DFT results

Within SevenNet-l3i5 (machine-learned potential), Li2InBiCl6 (R-3) is found to have a bulk modulus of 15 GPa.

Within DFT (r2SCAN), La2RuSe (R-3m) is found to have a volume of 27.7 Å³ per atom.

Within PET-OMAD-S+D3(BJ) (machine-learned potential), ordered Ga0.2Al0.8Sb (R3m) is found to have an elastic constant C44 of 25.50 GPa, a Poisson's ratio (Hill average) of 0.278, a Vickers hardness (empirical estimate) of 4.396 GPa, a longitudinal speed of sound in a polycrystal of 4.509 km/s, a transverse speed of sound in a polycrystal of 2.501 km/s and an elastic Debye temperature of 272.9 K.

Within DFT (PBEsol), ZrTiSi2O8 (Immm) (remark: without LO-TO splitting) is found to have a highest zone-center phonon frequency of 858 cm⁻¹.

Within hybrid DFT (HSE06), MgCdSn2P2As2 (P1) is found to have a volume of 26.6 Å³ per atom.

Within hybrid DFT (HSE06), Ba3HfZr2O9 (P-3m1) (remark: doubtful) is found to have a hole mass (harmonic mean over directions) of 1.200 m_e.

Within r²SCAN0, AuCuAl2Se4 (I-4) (+1.12% shear strain between [100] and [001]) is found to have a computed band gap of 2.66 eV.

Within DFT (PBEsol), Ga3BP3Sb (Amm2) is found to have a bulk modulus of 86 GPa.

Pb2SeTe (Pmm2) was studied in WC, where its volume equals 31.4 Å³ per atom.

Within HSE06+D3(BJ), Lu3ScC2Cl4 (Pm) is found to have a formation energy of -1.81 eV per atom.

MgZn5S3Se3 (P3m1) was studied in DFT (PBEsol), where its elastic constant C13 equals 41.03 GPa, its elastic constant C33 equals 124.9 GPa, its elastic constant C44 equals 20.81 GPa, its Poisson's ratio (Hill average) equals 0.325, its longitudinal speed of sound in a polycrystal equals 4.804 km/s and its transverse speed of sound in a polycrystal equals 2.444 km/s.

Within DFT (r2SCAN), In2Al2P3N (Pmm2) is found to have a density of 4.062 g/cm³, a mean distance to the nearest neighbour of 2.302 Å, a lattice constant a of 3.792 Å, a lattice constant b of 3.916 Å, a lattice constant c of 10.75 Å and a mean distance from the N site to its 4 nearest neighbours of 2.153 Å.

Within DFT (PBEsol), Bi2LuO4F (C2/m) is found to have a hole mass (harmonic mean over directions) of 1.018 m_e.

Cd3Mn3Se4Te2 (P3m1) was studied in DFT-LDA (remark: not the ground state; doubtful: it includes the strain energy of another functional's geometry), where its formation energy equals -0.08 eV per atom.

In the lab, unstrained ZnS (F-43m) shows an electronic permittivity of 5.13. In the lab, unstrained ZnS (phase not stated) shows a refractive index of 2.356 (298 K). Within DFT (PBEsol), hexagonal zinc monosulfide (shear strain of +0.75% between the [0001] and [1-100] directions) is found to have a lowest optical phonon at the zone centre (negative if imaginary) of 69.09 cm⁻¹, a mean electronic relative permittivity of 6.022 and a long-wavelength refractive index (mean over directions) of 2.454.

Within DFT (PBEsol), TaSi2C3 (P63mc) is found to have a density of states within about 0.4 eV of the Fermi level of 0.286 states/eV per atom, a shear modulus (Hill average) of 107.9 GPa, a Young's modulus (Hill average) of 277.1 GPa, an elastic constant C11 of 411.4 GPa, an elastic constant C12 of 118.4 GPa and an elastic constant C13 of 100.0 GPa.

BaTiV2O8 (P-3m1) was studied in PET-OMAD-S (machine-learned potential), where its volume equals 15.4 Å³ per atom.

Ag2HgGeSSe3 (Cm) (-0.5% biaxial strain in the (001) plane) was studied in DFT (r2SCAN), where its longest distance from Ag to its first shell of neighbours equals 2.678 Å and its strain normal to the (001) plane equals 0.717 %.

Within DFT (r2SCAN), Ti2RuSi2 (P4/mbm) is found to have a volume of 14.5 Å³ per atom.

Within r²SCAN-L, VNb2TaC4 (Pmmm) is found to have a formation energy of -0.61 eV per atom.

Within DFT-LDA, HfIr2In (I4/mmm) is found to have a volume of 16.3 Å³ per atom.

Within MS-PBEl, Sr2Ga2O5 (C2/m) (remark: doubtful: it includes the strain energy of another functional's geometry) is found to have a formation energy of -2.21 eV per atom.

Within HSEsol, V2MoAu (P4/mmm) (lattice parameters set to Ti2MoAu values) is found to have a lowest optical phonon at the zone centre (negative if imaginary) of 96.34 cm⁻¹.

BiCrF6 (R-3) was studied in DFT (PBEsol), where its largest spin moment on one atom equals 2.496 μB.